{"compound": "TiTa2N", "space_group": "P4/nmm", "method": "DFT (PBEsol)", "density of states within about 0.2 eV of the Fermi level [states/eV per atom]": 0.607, "shear modulus (Hill average) [GPa]": 72.73, "Young's modulus (Hill average) [GPa]": 196.7, "elastic constant C11 [GPa]": 321.6, "elastic constant C12 [GPa]": 132.8, "elastic constant C13 [GPa]": 193.0}
{"compound": "ordered Sn0.75Ge0.25O2", "space_group": "P-4m2", "system": "under biaxial strain of +2% in the (110) plane, other dimensions fixed", "method": "r2SCAN meta-GGA", "lowest optical phonon at the zone centre (negative if imaginary) [cm⁻¹]": 40.90, "mean electronic relative permittivity": 3.955, "long-wavelength refractive index (mean over directions)": 1.989}
{"compound": "Ga3PSb2", "space_group": "I-4m2", "system": "at a pressure of 1.5 GPa", "method": "rMS-RPBEl", "calculated smallest direct gap [eV]": 0.299}
{"compound": "AlAg8", "space_group": "I4/mmm", "method": "PBEsol+D3(BJ)", "density of states within about 0.2 eV of the Fermi level [states/eV per atom]": 0.284}
{"compound": "Zn2SeCl2", "space_group": "P-3m1", "method": "M06-SX", "calculated smallest direct gap [eV]": 2.807}
{"compound": "Au3Ta", "space_group": "P4/mmm", "method": "HSE06 hybrid DFT", "density of states within about 0.2 eV of the Fermi level [states/eV per atom]": 0.445, "mean Fermi velocity [10⁵ m/s]": 7.602}
{"compound": "Mo5Ta", "space_group": "Cmmm", "method": "PET-OMat-S (machine-learned potential)", "lowest optical phonon at the zone centre (negative if imaginary) [cm⁻¹]": 152.6}
{"compound": "Ag3RbTe2", "space_group": "P-3m1", "method": "PET-OMat-S (machine-learned potential)", "remark": "without LO-TO splitting", "highest zone-center phonon frequency [cm-1]": 214}
{"compound": "ZnK2O2", "space_group": "Ibam", "method": "DFT (PBEsol)", "static dielectric constant": 14.7}
{"compound": "CrB-type YSi", "space_group": "Cmcm", "system": "+1.6% uniaxial strain along [100], other dimensions held", "method": "DFT (PBEsol)", "calculated band gap [eV]": 0.00, "measured": "unstrained YSi (Cmcm): band gap 0 eV (metallic, no gap)"}
{"compound": "paraelectric barium aluminum oxide", "system": "+1.5% strain along the [1-100] axis, no transverse cell relaxation", "method": "B3LYP+SOC", "calculated band gap [eV]": 5.82, "measured": "BaAl2O4 (P63): optical gap 6.5 eV (roughly, at 10 K, by ultraviolet excitation spectroscopy, on a powder)"}
{"compound": "Zn2Au2Ba3As4", "space_group": "P-3m1", "system": "+1.5% uniaxial strain parallel to [1-100]", "method": "r2SCAN meta-GGA", "lowest optical phonon at the zone centre (negative if imaginary) [cm⁻¹]": 34.16}
{"compound": "ZrScSi2Sb2", "space_group": "P4mm", "method": "PET-MAD-S 1.6 (machine-learned potential)", "lowest optical phonon at the zone centre (negative if imaginary) [cm⁻¹]": 92.93}
{"compound": "GaAuNi2", "space_group": "P4/mmm", "method": "DFT (PBEsol)", "density of states within about 0.2 eV of the Fermi level [states/eV per atom]": 0.485, "mean Fermi velocity [10⁵ m/s]": 2.111, "shear modulus (Hill average) [GPa]": 76.17, "Young's modulus (Hill average) [GPa]": 201.7, "elastic constant C11 [GPa]": 271.7, "elastic constant C12 [GPa]": 130.4}
{"compound": "CaMgInZn3", "space_group": "I4/mmm", "method": "HSE06 hybrid DFT", "calculated band gap [eV]": 0.00}
{"compound": "ordered Sc0.5In0.5N", "space_group": "R-3m", "system": "at a pressure of 15 GPa", "method": "DFT (PBEsol)", "remark": "without LO-TO splitting", "highest zone-center phonon frequency [cm-1]": 633}
{"compound": "HgZn2SeTe2", "space_group": "P2", "method": "SCAN", "calculated band gap [eV]": 0.00}
{"compound": "Al2InCNO", "space_group": "R-3m", "method": "DFT-LDA", "volume [Å³/atom]": 11.4}
{"compound": "W2Ca3N6", "space_group": "I4/mmm", "system": "biaxial ε_∥ = -2.4%, (001) plane", "method": "PET-MAD-S 1.6 (machine-learned potential)", "lowest optical phonon at the zone centre (negative if imaginary) [cm⁻¹]": 42.65}
{"compound": "TiAuIn", "space_group": "F-43m", "method": "r2SCAN meta-GGA", "mean electron effective mass [m_e]": 0.67}
{"compound": "AlZn2MgCa", "space_group": "I-4m2", "system": "biaxial ε_∥ = +1.5%, (001) plane", "method": "PET-OMat-S (machine-learned potential)", "remark": "without LO-TO splitting", "highest zone-center phonon frequency [cm-1]": 256}
{"compound": "delafossite CoPtO2", "system": "+2.25% [0001]/[11-20] shear strain", "method": "DFT (PBEsol)", "density of states within about 0.2 eV of the Fermi level [states/eV per atom]": 0.178, "mean Fermi velocity [10⁵ m/s]": 6.233, "Drude plasma energy (mean over directions) [eV]": 4.583, "resistivity times mean free path, ρλ (mean over directions) [10⁻¹⁶ Ω m²]": 21.41, "energy relative to the unstrained cell [meV/atom]": 1.349, "shear stress [GPa]": 1.903}
{"compound": "ordered Hf0.5Zr0.5SnS4", "space_group": "C2/m", "method": "DFT (PBEsol)", "transverse speed of sound in a polycrystal [km/s]": 2.317, "elastic Debye temperature [K]": 269.0}
{"compound": "TiMoInC", "space_group": "P-6m2", "method": "r2SCAN meta-GGA", "density of states within about 0.2 eV of the Fermi level [states/eV per atom]": 0.462}